Computed values

PET-OMat-S+D3(BJ) (machine-learned potential) predicts that Sb$_2$S$_3$ (diantimony trisulfide) (R$\bar{3}$m) (+2.4% (0001) biaxial strain, out-of-plane dimension fixed) has a lowest optical phonon at the zone centre (negative if imaginary) of 49.12 cm⁻¹.
DFT (PBEsol) predicts that Ca3Ag3AsP2 (P-62c) has a formation energy of -0.81 eV per atom.
PBEsol0 predicts that defect chalcopyrite CdIn2Te4 (I-4) has a calculated smallest direct gap of 2.030 eV. In the lab, it shows a smallest direct gap of 1.25 eV (293 K, unpolarized, optical absorption).
PET-OMat-S (machine-learned potential) gives InSc3N4 (P4/mmm) (on the lattice of YSc3N4) a bulk modulus of 157 GPa.
DFT (PBEsol) gives a 2D sheet of YCI (uniaxial strain of +3% parallel to the shortest primitive vector) a work function of 4.45 eV.
EAM (force field) predicts that NiCu$_9$ (P$\bar{6}$m2) (ε_[11$\bar{2}$0] = +2%, uniaxial) has a volume of 11.9 Å³ per atom.
Stillinger-Weber (force field) gives ordered HgSe$_{0.75}$Te$_{0.25}$ (P3m1) (remark: without LO-TO splitting) a highest zone-center phonon of 212 cm⁻¹.
DFT (PBE) predicts that YPb$_2$Ge$_2$ (P$\bar{3}$m1) has a calculated band gap of 0.00 eV.
DFT-LDA gives WN (tungsten mononitride) (P6$_3$mc) a volume of 11.4 Å³ per atom. Measurements on WN (P-6m2) find a volume of 10.23 Å³/atom (diffraction).
GFN1-xTB (tight binding) predicts that PbSi$_4$C$_7$ (P$\bar{6}$) has a volume of 14.6 Å³ per atom.
DFT (PBEsol) predicts that ordered AlSb$_{0.75}$P$_{0.25}$ (P$\bar{4}$3m) (ε_[111] = +2%, uniaxial) (remark: without LO-TO splitting) has a highest zone-center phonon of 359 cm⁻¹.
PET-OMAD-S (machine-learned potential) gives A15 Mo$_3$Al (Pm$\bar{3}$n) (-2.4% isotropic strain within the (001) plane) an energy relative to the unstrained cell of 29.36 meV/atom and a mean in-plane stress, positive in tension of -13.85 GPa.
DFT (PBE) gives ScPb2NbO6 (Amm2) (-3% biaxial strain in the (100) plane) a lattice constant a of 8.283 Å, a lattice constant b of 5.713 Å, a lattice constant c of 5.843 Å, a density of 7.787 g/cm³, a mean distance to the nearest neighbour of 2.044 Å and a shortest distance from Sc to its first shell of neighbours of 1.998 Å.
RPBE+SOC gives rock-salt HfN (Fm-3m) a formation energy of -1.46 eV per atom. Experiment gives HfN (Fm-3m) a formation enthalpy of -371 kJ/mol, or -1.92 eV/atom.
PET-MAD-S 1.6 (machine-learned potential) predicts that zinc blende ZnS (F$\bar{4}$3m) has a volume of 19.6 Å³ per atom. Measurements on it find a volume of 19.78 Å³/atom (diffraction).
DFT (PBEsol) predicts that Sn (Pm-3m) has a volume of 27.8 Å³ per atom. Experiment gives Sn (I41/amd) a volume of 27.06 Å³/atom (298 K, diffraction).
DFT (PBE) predicts that GaB5P6 (Cm) (+1.5% biaxial strain in the (001) plane, other dimensions held) has a mean distance to the nearest neighbour of 2.016 Å, a shortest distance from P to its first shell of neighbours of 1.945 Å and a longest distance from P to its first shell of neighbours of 2.264 Å.
PET-OMat-S (machine-learned potential) gives alpha-MoB2 (P6/mmm) a shear modulus (Hill average) of 154.9 GPa, a Young's modulus (Hill average) of 392.6 GPa, an elastic constant C11 of 572.4 GPa, an elastic constant C12 of 108.9 GPa, an elastic constant C13 of 214.9 GPa and an elastic constant C33 of 336.8 GPa. When MoB2 (phase not stated) is measured, the Young's modulus is 569 GPa.
DFT (PBE) predicts that NiFe2 (Fm-3m) has a density of states within about 0.2 eV of the Fermi level of 1.055 states/eV per atom, a spin polarisation near the Fermi level of -75.22 % and a largest spin moment on one atom of 2.870 μB.
DFT (PBE) predicts that HfNb$_2$CN$_2$ (P$\bar{3}$m1) (remark: doubtful: it includes the strain energy of another functional's geometry) has a formation energy of -1.12 eV per atom.
PBE+D4 predicts that ordered InP$_{0.5}$As$_{0.25}$Sb$_{0.25}$ (Pmm2) (ε_[010] = +1.5%, uniaxial) has an energy relative to the unstrained cell of 1.168 meV/atom and a uniaxial stress, positive in tension of 0.932 GPa.
DFT-LDA predicts that LaTaO$_4$ (lanthanum orthotantalate) (P$\bar{4}$m2) has a formation energy of -3.34 eV per atom.
DFT (PBE) predicts that La2ZnSnO6 (R-3) has a volume of 13.5 Å³ per atom.
DFT (PBEsol) gives TiTaNbCo$_9$ (P4mm) (+3% isotropic strain within the (110) plane) a density of states within about 0.4 eV of the Fermi level of 1.243 states/eV per atom, an energy relative to the unstrained cell of 30.86 meV/atom and a mean in-plane stress, positive in tension of 14.04 GPa.